Calculated properties

hexagonal MoSSe in P$\bar{6}$m2 / r2SCAN+rVV10 (remark: without LO-TO splitting) / highest Γ-point phonon frequency 460 cm-1; vs measured: MoSSe (P3m1): highest zone-centre phonon = 442 cm⁻¹ (film, 1 layer, 10 K, Raman)
trigonal S$_2$Se$_2$TiZr in P3m1, biaxially strained by -3% in the (0001) plane / MACE-MPA-0+D3(BJ) (machine-learned potential) (remark: without LO-TO splitting) / highest Γ-point phonon frequency 340 cm-1
CuAu-ordered Ga$_{0.5}$Al$_{0.5}$N, biaxially strained by -2% in the (001) plane / DFT (PBE) (remark: without LO-TO splitting) / highest Γ-point phonon frequency 697 cm-1
cubic CSi in F$\bar{4}$3m, in the unit cell of GeC / DFT-LDA (remark: without LO-TO splitting) / highest Γ-point phonon frequency 683 cm-1; vs measured: unstrained CSi (3C (zinc blende), F-43m): highest zone-centre phonon = 797.5 cm⁻¹ (292 K, FTIR reflectance)
orthorhombic AlGaN$_5$Sc$_3$ in Imm2, biaxially strained by +2.25% in the (010) plane / DFT (r2SCAN) (remark: without LO-TO splitting) / highest Γ-point phonon frequency 656 cm-1
tetragonal CSi$_3$ in P$\bar{4}$m2 / DFT (PBEsol) (remark: without LO-TO splitting) / highest Γ-point phonon frequency 626 cm-1
orthorhombic GeSi$_2$ in Imm2, biaxially strained by +0.8% in the (001) plane / Tersoff (force field) (remark: without LO-TO splitting) / highest Γ-point phonon frequency 508 cm-1
L10 PdZn in P4/mmm, +1% strain applied along the [100] axis / PW91 (remark: without LO-TO splitting) / highest Γ-point phonon frequency 178 cm-1
tetragonal O$_2$SbTl in P4mm, biaxially strained by -2.25% in the (001) plane / PBE+D3(BJ) (remark: without LO-TO splitting) / highest Γ-point phonon frequency 503 cm-1
tetragonal AsGaPt$_6$ in P4/mmm / PET-OMAD-S (machine-learned potential) (remark: without LO-TO splitting) / highest Γ-point phonon frequency 182 cm-1
2H-WSe2 in P63/mmc / r2SCAN+rVV10 (remark: without LO-TO splitting) / highest Γ-point phonon frequency 310 cm-1; vs measured: highest zone-centre phonon = 310 cm⁻¹ (resonant Raman scattering)
tetragonal AsNb in I4$_1$md, biaxially strained by +1% in the (001) plane / DFT (PBEsol) (remark: without LO-TO splitting) / highest Γ-point phonon frequency 262 cm-1; vs measured: AsNb (I41md): highest zone-centre phonon = 268 cm⁻¹ (at room temperature, by Raman spectroscopy, on a single crystal)
tetragonal AgIn in P4/mmm, biaxially strained by +3.6% in the (001) plane / DFT-LDA (remark: without LO-TO splitting) / highest Γ-point phonon frequency 122 cm-1
PtS$_2$, ultrathin sheet, in the unit cell of PtSe$_2$ / PW91 (remark: without LO-TO splitting) / highest Γ-point phonon frequency 306 cm-1
orthorhombic N$_2$OTi$_2$ in Cmc2$_1$ / DFT (PBEsol) (remark: without LO-TO splitting) / highest Γ-point phonon frequency 870 cm-1
brookite O$_2$Ti, biaxially strained by +1.5% in the (100) plane / GFN1-xTB (tight binding) (remark: without LO-TO splitting) / highest Γ-point phonon frequency 716 cm-1; vs measured: unstrained O2Ti (rutile, P42/mnm): highest zone-centre phonon = 24.78 THz (B2g mode, Raman scattering)
MgO, +0.75% strain applied along the [110] axis / DFT (PBE) (remark: without LO-TO splitting) / highest Γ-point phonon frequency 381 cm-1; vs measured: unstrained MgO (rocksalt, Fm-3m): highest zone-centre phonon = 396 cm⁻¹ (single crystal, 300 K, infrared spectroscopic ellipsometry)
cubic In$_2$MgSe$_4$ in Fd$\bar{3}$m / PBE+D3(BJ) (remark: without LO-TO splitting) / highest Γ-point phonon frequency 265 cm-1
tetragonal AsHMg$_2$ in P4/mmm / PET-OMAD-S (machine-learned potential) (remark: without LO-TO splitting) / highest Γ-point phonon frequency 885 cm-1
trigonal CdSSeZn in P3m1, under 2 GPa pressure / DFT-LDA (remark: without LO-TO splitting) / highest Γ-point phonon frequency 358 cm-1
orthorhombic ordered Sn$_{0.5}$Si$_{0.5}$O$_2$ in Cmmm, (010) biaxial strain, ε$_∥$ = +2.4%, ε$_⊥$ = 0 / MACE-MPA-0 (machine-learned potential) (remark: without LO-TO splitting) / highest Γ-point phonon frequency 781 cm-1
rhombohedral BiNaS$_2$ in R$\bar{3}$m, biaxially strained by +1.6% in the (0001) plane / DFT (PBEsol) (remark: without LO-TO splitting) / highest Γ-point phonon frequency 246 cm-1
epsilon-CoSi, +2% strain applied along the [001] axis / DFT (PBEsol) (remark: without LO-TO splitting) / highest Γ-point phonon frequency 445 cm-1; vs measured: unstrained CoSi (B20 cubic, P213): highest zone-centre phonon = 423.4 cm⁻¹ (single crystal, 40 K, inelastic neutron scattering)
tetragonal In$_2$LaO$_6$Y in P4/mmm / SevenNet-0 (machine-learned potential) (remark: without LO-TO splitting) / highest Γ-point phonon frequency 734 cm-1
IrCoNi6Si8 in Pm / MACE-MPA-0 (machine-learned potential) (remark: without LO-TO splitting) / highest Γ-point phonon frequency 398 cm-1
CdS, ultrathin sheet / DFT (PBEsol) (remark: without LO-TO splitting) / highest Γ-point phonon frequency 221 cm-1
monoclinic Cu$_7$NaO$_4$ in P2/m / MACE-MPA-0+D3(BJ) (machine-learned potential) (remark: without LO-TO splitting) / highest Γ-point phonon frequency 637 cm-1
zinc-blende SiGe in F-43m, -0.8% biaxial strain in the (110) plane / Tersoff (force field) (remark: without LO-TO splitting) / highest Γ-point phonon frequency 456 cm-1; vs measured: Si0.5Ge0.5 (diamond-type random alloy, Fd-3m): highest zone-centre phonon = 490 cm⁻¹ (film, 300 K, Raman scattering)
trigonal AlGaInP$_3$ in P3m1, -0.75% strain applied along the [1$\bar{1}$00] axis / DFT (PBE) (remark: without LO-TO splitting) / highest Γ-point phonon frequency 422 cm-1
Ga2TeSe in R3m, -3.6% biaxial strain in the (0001) plane / rev-vdW-DF2 (remark: without LO-TO splitting) / highest Γ-point phonon frequency 295 cm-1
trigonal Si$_5$Sn in P3m1, biaxially strained by -0.5% in the (0001) plane / PET-MAD-S 1.6 (machine-learned potential) (remark: without LO-TO splitting) / highest Γ-point phonon frequency 496 cm-1
Cs2SnClI5 in I4mm / DFT (PBE) (remark: without LO-TO splitting) / highest Γ-point phonon frequency 248 cm-1